DFT results

Na2In2GeS6 in Cc was studied in GGA-PBEsol, where its lattice constant a equals 12.059 Å, its lattice constant b equals 7.917 Å, its lattice constant c equals 12.300 Å and its cell angle β equals 108.75 degrees. Experiment gives Na2In2GeS6 (Cc) a = 12.165, b = 7.821, c = 12.236 Å (single crystal, 293 K, single-crystal X-ray diffraction, on the paper's own axes).